First-principles data

crystal; symmetry; system; functional; E_f [eV atom⁻¹]; expt.
Fe4Ga3Ge; Im-3m; -; revTPSS; -0.1; -
PtRh2La3; P21/m; no spin; r2SCAN meta-GGA; -1.0; -
Na3Os2Sb5; P-1; -; r2SCAN meta-GGA; -0.2; -
V2SiSe5; P-1; -; r2SCAN+rVV10; -0.8; -
AlB2-type hafnium diboride; P6/mmm; -; r2SCAN meta-GGA; -1.1; formation enthalpy = -319.6 kJ/mol (298 K, vapour pressure)
RuS6; P21/c; -; optB86b-vdW; -0.1; -
Pt2TiSc; C2; -; r2SCAN meta-GGA; -1.2; -
VCo2Ni6Si2; Immm; -; r2SCAN meta-GGA; -0.3; -
Ti9ScN9; P-1; -; r2SCAN meta-GGA; -1.9; -
CdTe (cadmium(II) telluride); Pbca; -; HSEsol; -0.5; CdTe (F-43m): formation enthalpy = -92 kJ/mol (298 K)
ZnAu6Mn; Cm; -; r2SCAN meta-GGA; -0.2; -
AuV2Ge; P1; -; r2SCAN meta-GGA; -0.3; -
BaIn2RuO6; R3; -; r2SCAN meta-GGA; -1.9; -
In2Co2Si3; P3m1; -; r2SCAN meta-GGA; -0.3; -
MnCoGa; Pnma; -; r2SCAN meta-GGA; -0.2; -
NiAs-type vanadium monotelluride; P63/mmc; -; HSE06 hybrid DFT; -1.0; -
HfGaN2; P2/m; -; r2SCAN meta-GGA; -1.2; -
Na3AlF6; P21/c; -; r2SCAN meta-GGA; -3.4; formation enthalpy = -3284 kJ/mol (cryolite, 298 K)
Mn2Ti2HfH2; I4/mmm; -; r2SCAN meta-GGA; -0.2; -
CrP2N5; Pbam; -; r2SCAN+rVV10; -0.4; -
In16O25; P1; no spin; r2SCAN meta-GGA; -1.8; -
MoZr2CuN4; C2; -; r2SCAN meta-GGA; -1.1; -
TiRhCu2O6; P-1; -; r2SCAN meta-GGA; -1.5; -
Rb3Al2NO2F10; Pmm2; -; r2SCAN meta-GGA; -2.8; -
CuBiO2F; P4mm; -; r2SCAN meta-GGA; -1.4; -
GaSi; P-1; -; r2SCAN meta-GGA; 0.0; -
alpha-copper(II) orthovanadate; P-1; -; r2SCAN+U; -1.6; -
TiTbLa2O6; P21/m; -; r2SCAN+U; -3.7; -
NdTiTe3; Cmcm; -; r2SCAN+rVV10; -1.3; -
paramelaconite (Cu4O3); -; -; r2SCAN meta-GGA; -0.6; -
V3(PO4)2 (vanadium(II) phosphate); C2/m; -; r2SCAN+U; -2.4; -
CuSrS2O6; P21; -; r2SCAN meta-GGA; -1.8; -